First-principles data

| Formula | Symmetry | Case | experimental value | Method | Remark | Result |
|---|---|---|---|---|---|---|
| α-Ga2O3 | R-3c | Sn substituting for Ga, 1 in 16 | undoped Ga2O3 (α, corundum, R-3c): band gap = 5.1 eV | LDA | - | calculated maximum gap around the Fermi energy 2.344 eV; calculated energy gap between occupied and unoccupied states 0.000 eV |
| As2 In3 Sb1(100) slab | I-4m2 | 6.6 Å film | - | GGA-PBEsol | - | IP 4.70 eV |
| Bi1 Pb1(001) slab | Fm-3m | 12.8 Å film | - | GGA-PBEsol | - | WF 3.89 eV |
| As1 F1 Mo1 | R3m | - | - | PET-MAD-S 1.6+D3(BJ) (machine-learned potential) | - | volume 16.2 Å3/atom |
| F4 K2 Pd1(001) slab | I4/mmm | 19.2 Å film | - | GGA-PBEsol | - | WF 3.01 eV |
| cubic GaP | - | - | a = 5.45 Å (zinc blende), density = 4.1297 g/cm³ (single crystal, 300 K) | GGA-PBE | - | lattice constant a 5.508 Å; theoretical density 4.003 g/cc; nearest-neighbor distance averaged over all atoms 2.385 Å; Ga–neighbour distance averaged over the 4 closest atoms 2.385 Å |
| ordered Hf0.5Ti0.5Se2 | P-3m1 | neutral Ti(Hf) defect, 24-atom cell | - | r²SCAN | - | mean density of states in a window of roughly ±0.4 eV centred on EF 0.188 states/eV per atom |
| Cu1 La1 Sb2 | P4/nmm | neutral V(La) defect, 32-atom cell | - | AM05 | - | mean density of states in a window of roughly ±0.4 eV centred on EF 0.364 states/eV per atom |
| ordered Cs0.5Na0.5HO | Pm | neutral Na(i) defect, 48-atom cell | - | MS2 | doubtful: the moment doesn't fit the electron count, so bands are partly filled on this k-mesh | net spin magnetisation per cell 0.515 Bohr magnetons; maximum local spin moment 0.018 Bohr magnetons |
| Mo3 W4(110) slab | I4/mmm | 11.1 Å film | - | r²SCAN | - | nearest-neighbor distance averaged over all atoms 2.671 Å; extent of the slab's atomic coordinates along the surface normal 8.817 Å; shortest interatomic contact 2.642 Å |
| ordered Cd0.375Zn0.625S | Pm | - | - | Stillinger-Weber (force field) | - | GH 35.87 GPa; E_Hill 93.72 GPa; highest Γ-point phonon frequency of the simulation cell 463.2 1/cm; Voigt-Reuss-Hill Poisson ratio ν_VRH 0.306; isotropic aggregate VP 5.389 km s⁻¹; isotropic aggregate VS 2.847 km s⁻¹ |
| ordered Hf0.5Zr0.5SiO4 | I-4m2 | - | - | HSE06@PBE | - | calculated energy band gap 6.98 eV |
| L10 PtNi(110) slab | P4/mmm | 3.8 Å film | - | GGA-PBE | - | mean density of states in a window of roughly ±0.2 eV centred on EF 2.374 states/eV per atom |
| ordered Ta0.5Nb0.5N | Imm2 | - | - | PET-MAD-S 1.6 (machine-learned potential) | - | volume 10.8 Å3/atom |
| As2Se3 | P21/c | - | volume = 25.93 Å³/atom (diffraction) | PBE+D3(BJ) | - | volume 23.9 Å3/atom |
| Lu1 O4 Ta1 | P2/c | Hf(Ta) defect, 1 in 4 | - | MACE-MPA-0 (machine-learned potential) | - | substitution energy -0.01 eV |
| chalcopyrite CuGaTe2 | - | - | - | GGA-PBEsol | - | volume 26.8 Å3/atom |
| VCo2Al | Fm-3m | (110) surface, 8.0 Å film | - | WC | - | calculated energy band gap 0.00 eV |
| Bi2 Ir1(010) slab | P2_1/c | 3.4 Å film | - | GGA-PBEsol | - | nearest-neighbor distance averaged over all atoms 2.614 Å; extent of the slab's atomic coordinates along the surface normal 2.856 Å; shortest interatomic contact 2.595 Å |
| layered alpha-LiAlO2(11-20) slab | - | 8.4 Å film | - | PBE+D3 | - | electron affinity χ 2.26 eV |
| ordered In0.5Ga0.5N | Cm | Cd(Ga) defect (site 1 of 3), 16.7% Cd | - | GGA-PBEsol | doubtful | net spin magnetisation per cell 0.093 Bohr magnetons; maximum local spin moment 0.017 Bohr magnetons |
| Al4 As1 O16 P3 | I-4 | - | - | GGA-PBE | - | theoretical density 2.267 g/cc; nearest-neighbor distance averaged over all atoms 1.614 Å; lattice constant a 7.199 Å; lattice constant c 15.03 Å; As–neighbour distance averaged over the 4 closest atoms 1.712 Å; P–neighbour distance averaged over the 4 closest atoms 1.543 Å |
| Ge2 Pb3 Si2 Sn1 | Fmm2 | - | - | r2SCAN+SOC | doubtful: it includes the strain energy of another functional's geometry | enthalpy of mixing ΔH_mix from the Pmm2 end members Sn2GeSi and Pb2GeSi 24.06 meV/atom |
| 1T-TiSe2 | P-3m1 | - | - | LDA | - | mean density of states in a window of roughly ±0.2 eV centred on EF 0.326 states/eV per atom; mean Fermi velocity ⟨vF⟩ 4.252 10⁵ m/s |
| Pt2 Se6 Sn1 | R-3 | - | - | r2SCAN+rVV10 | - | mean density of states in a window of roughly ±0.4 eV centred on EF 0.132 states/eV per atom |
| ordered In0.6Al0.4P0.4As0.6(010) slab | Cm | 8.3 Å film | - | r²SCAN | - | electron affinity χ 3.88 eV |
| Mo2 Ta1(110) slab | Fmmm | 6.6 Å film | - | EAM (force field) | - | E_surf 2.50 J m⁻² |
| K2HgO2 | I4/mmm | (100) surface, 3.9 Å film | - | HSE06@PBE | - | calculated energy band gap 3.24 eV |
| Pt2SSe3 | P2/m | sheet, 1 layer | - | rev-vdW-DF2 | - | IP 4.89 eV |
| Ba2 Ir1 O8 Rh1 Sr2 | Amm2 | - | - | SevenNet-0 (machine-learned potential) | doubtful: the cell and its end members may not have kept one structure | enthalpy of mixing ΔH_mix from the I4mm end members SrBaRhO4 and SrBaIrO4 -13.93 meV/atom |
| In5P4As | Imm2 | (100) surface, 6.4 Å film | - | GGA-PBEsol | - | IP 5.09 eV |
| Cr2 Sb1 Te1 | P-6m2 | - | - | GGA-PBEsol | - | lattice constant a 3.991 Å; lattice constant c 5.774 Å; theoretical density 7.367 g/cc; nearest-neighbor distance averaged over all atoms 2.715 Å; shortest interatomic contact 2.711 Å |